Computed values

[r²SCAN] gray tin (elemental tin), +1.5% biaxial strain in the (001) plane: volume = 36.0 A^3/atom; vs measured: unstrained Sn (Fd-3m): volume = 34.19 Å³/atom (diffraction)
[vdW-DF-cx] GeSiO4 (Cmmm): volume = 8.8 A^3/atom
[HISS] Zr2SnS2Se4 (P3m1), +2.4% uniaxial strain along [11-20], other dimensions held: calculated minimum direct band gap = 1.930 eV
[GGA-PBEsol] HfSnO4 (I41/amd) (remark: doubtful: the cell is unstable against strain in DFT): C11 = 307.3 GPa, C12 = 102.3 GPa, C13 = 131.1 GPa, C33 = 422.1 GPa, C44 = 59.63 GPa
[GGA-PBEsol] AgTeO (P1), -2% biaxial strain in the (001) plane: lowest optical phonon frequency at Γ (imaginary shown as negative) = 30.99 cm-1
[GGA-PBEsol] B4AlN2As3 (R3m) (remark: without LO-TO splitting): maximum zone-center phonon frequency (no LO-TO splitting) = 1039 cm-1
[RPA@r2SCAN] HgBiP (R3m) (remark: doubtful: it includes the strain energy of another functional's geometry): E_f = 0.18 eV per atom
[MACE-MPA-0 (machine-learned potential)] Y2Au2Te (P-6m2): E_f = -0.98 eV per atom
[r²SCAN] Tl2PtBr5Cl (I4mm): volume = 30.0 A^3/atom
[GGA-PBEsol] HfZrW4 (F-43m): E_f = -0.15 eV per atom
[GGA-PBEsol] La2TaNbO8 (Cm): volume = 13.5 A^3/atom
[M05] Cu2TeBr6 (R-3), +2.4% uniaxial strain along [1-100]: calculated minimum direct band gap = 3.627 eV
[optB86b-vdW] BaBi2Te4 (R-3m): volume = 36.8 A^3/atom
[PET-MAD-S 1.6 (machine-learned potential)] Pb2CdSn2S5 (R-3m), +1.5% biaxial strain in the (0001) plane, other dimensions held (remark: without LO-TO splitting): maximum zone-center phonon frequency (no LO-TO splitting) = 243 cm-1
[GGA-PBEsol] Pt4Pd4ZnAg (C2/m): E_f = -0.11 eV per atom
[GGA-PBEsol] tetragonal rutile tin(IV) oxide: lowest optical phonon frequency at Γ (imaginary shown as negative) = 103.2 cm-1, mean κ_lat (T = 300 K) = 38.23 W/mK, phonon thermal conductivity κph in the plane normal to c at 300 K = 31.96 W/mK, lattice contribution to the c-axis thermal conductivity at 300 K = 50.77 W/mK, lattice thermal conductivity (κxx + κyy + κzz)/3 at 300 K with one isotope per element = 40.31 W/mK; vs measured: thermal conductivity = 30.4 W/(m K) (328 K), thermal conductivity = 55 W/(m K) (rutile, in the basal plane), thermal conductivity = 98 W/(m K) (along c, 300 K)
[SCAN+rVV10] Mg6Hf2ZrIn3 (C2/m), at 8 GPa: calculated band gap Eg = 0.00 eV
[SCAN] B2 MnPd (Pm-3m), +2.4% biaxial strain in the (001) plane, other dimensions held (remark: not the ground state; doubtful): mean Fermi velocity ⟨vF⟩ = 5.696 10⁵ m/s
[GGA-PBEsol] Cs3FCl2 (P-3m1): K0 = 17 GPa
[r2SCAN+rVV10] Zr3Se4TeS (Cm): ρ_calc = 5.240 g/cm^3, ⟨dNN⟩ = 2.654 Å, unit cell dimension a = 6.587 Å, unit-cell parameter b = 11.41 Å, unit cell dimension c = 6.319 Å, β (conventional cell) = 91.11 degrees
[r2SCAN+SOC] Ta2VFe2Co (C2/m) (remark: doubtful): DOS within ~0.4 eV of EF = 1.005 states/eV per atom, maximum site-projected spin moment = 2.277 μB, maximum absolute local orbital moment = 0.090 μB, ΔH_mix relative to Ta2VFe3 (R-3m) and Ta2VCo3 (R-3m) = 20.47 meV atom⁻¹
[GGA-PBEsol] Ag2BiGaS4 (I-4), on the lattice of Ag2BiGaSe4 (remark: without LO-TO splitting): maximum zone-center phonon frequency (no LO-TO splitting) = 272 cm-1
[r²SCAN] MgHgSn2As3P (P1), +0.75% biaxial strain in the (001) plane: largest Mg–ligand distance in the first coordination shell = 2.631 Å, strain along the (001) plane normal = -0.881 %
[optB88-vdW] A15 Ta3Sn: volume = 18.9 A^3/atom; vs measured: volume = 18.36 Å³/atom (diffraction)